Calculated properties

With PET-OMAD-S (machine-learned potential), we obtain for willemite-II Si3N4 (I-43d) (-1% uniaxial strain along [111]) (remark: without LO-TO splitting) a highest Γ-point phonon frequency of 920 cm⁻¹. In experiments on unstrained Si3N4 (P63/m), the highest zone-centre phonon is 1047 cm⁻¹ (Raman). With PET-OMAD-S (machine-learned potential), we obtain for ordered In0.25Ga0.25Al0.5P (R3m, No. 160) ((0001)-plane biaxial strain: -3%, cell clamped out of plane) (remark: without LO-TO splitting) a highest Γ-point phonon frequency of 478 cm⁻¹. With PBE+D3(BJ), we obtain for Sb2AlAs3 (P3m1) (remark: doubtful: it relaxed to a cell whose proportions differ from the given one's by over 8%; without LO-TO splitting) a highest Γ-point phonon frequency of 384 cm⁻¹. Calculations on spinel cadmium aluminum selenide with PBE (remark: without LO-TO splitting) yield a highest Γ-point phonon frequency of 354 cm⁻¹. With PET-OMat-S (machine-learned potential), we obtain for MnCoPt6 (P4/mmm, No. 123) (remark: without LO-TO splitting) a highest Γ-point phonon frequency of 197 cm⁻¹. With PBEsol, we obtain for InAlP2 (P-4m2) (-0.5% uniaxial strain along [001]) (remark: without LO-TO splitting) a highest Γ-point phonon frequency of 414 cm⁻¹. With MACE-MPA-0+D3(BJ) (machine-learned potential), we obtain for BaPbCu4O4 (I-4m2, No. 119) (remark: without LO-TO splitting) a highest Γ-point phonon frequency of 577 cm⁻¹. Calculations on WC-type tantalum nitride with PBE (remark: without LO-TO splitting) yield a highest Γ-point phonon frequency of 533 cm⁻¹. Calculations on Li3Ni3AgO8 (R-3m) with SevenNet-l3i5 (machine-learned potential) (remark: without LO-TO splitting) yield a highest Γ-point phonon frequency of 472 cm⁻¹. Calculations on Sn2CSi5 (Cm, No. 8) with PBE (remark: without LO-TO splitting) yield a highest Γ-point phonon frequency of 546 cm⁻¹. Calculations on 4H-germanium carbide (P63mc, No. 186) (-2% (0001) biaxial strain) with PBEsol (remark: without LO-TO splitting) yield a highest Γ-point phonon frequency of 789 cm⁻¹. With EAM (force field), we obtain for Ni2Cu3Co3 (P-6m2, No. 187) (remark: without LO-TO splitting) a highest Γ-point phonon frequency of 299 cm⁻¹. Calculations on MnFeNi2P2 (Pmn21, No. 31) with PET-OMat-S (machine-learned potential) (remark: without LO-TO splitting) yield a highest Γ-point phonon frequency of 420 cm⁻¹. With Vashishta (force field), we obtain for low quartz (silica) (-1.5% (0001) biaxial strain) (remark: without LO-TO splitting) a highest Γ-point phonon frequency of 593 cm⁻¹. In the lab, unstrained SiO2 (P3221) shows a highest zone-centre phonon of 1157 cm⁻¹ (1.5 K, infrared reflectivity fit). With PBE, we obtain for RuAl (ruthenium aluminide) (P4/mmm, No. 123) (same cell size and shape as RuNi) (remark: without LO-TO splitting) a highest Γ-point phonon frequency of 381 cm⁻¹. Calculations on TlGaTe2 (thallium gallium telluride) (I4/mcm, No. 140) (-4.5% axial strain in the [001] direction) with r2SCAN (remark: without LO-TO splitting) yield a highest Γ-point phonon frequency of 236 cm⁻¹. Calculations on cubic perovskite cesium cadmium fluoride (-1% axial strain in the [110] direction) with PET-MAD-S 1.6+D3(BJ) (machine-learned potential) (remark: without LO-TO splitting) yield a highest Γ-point phonon frequency of 399 cm⁻¹. Calculations on CuPt-ordered In0.5Ga0.5P (+1% axial strain in the [0001] direction) with PET-OMat-S (machine-learned potential) (remark: without LO-TO splitting) yield a highest Γ-point phonon frequency of 332 cm⁻¹. Measurements on unstrained In0.5Ga0.5P (alloy, F-43m) find a highest zone-centre phonon of 372 cm⁻¹ (infrared transmission). Calculations on hcp Cu (P63/mmc) (+3% biaxial strain in the (11-20) plane, other dimensions held) with MEAM (force field) (remark: without LO-TO splitting) yield a highest Γ-point phonon frequency of 176 cm⁻¹. With LDA, we obtain for Na6SbBi (P-6m2, No. 187) (remark: without LO-TO splitting) a highest Γ-point phonon frequency of 204 cm⁻¹. Calculations on MgZn2SeTe2 (P3m1) with PET-MAD-S 1.6 (machine-learned potential) (remark: without LO-TO splitting) yield a highest Γ-point phonon frequency of 312 cm⁻¹. Calculations on ZrVSi2 (R-3m, No. 166) with PBE (remark: without LO-TO splitting) yield a highest Γ-point phonon frequency of 388 cm⁻¹. With PET-OMat-S (machine-learned potential), we obtain for L12 MnNi3 (Pm-3m) (remark: without LO-TO splitting) a highest Γ-point phonon frequency of 287 cm⁻¹. Calculations on MnCo3 (Pmmm) with MEAM (force field) (remark: without LO-TO splitting) yield a highest Γ-point phonon frequency of 246 cm⁻¹.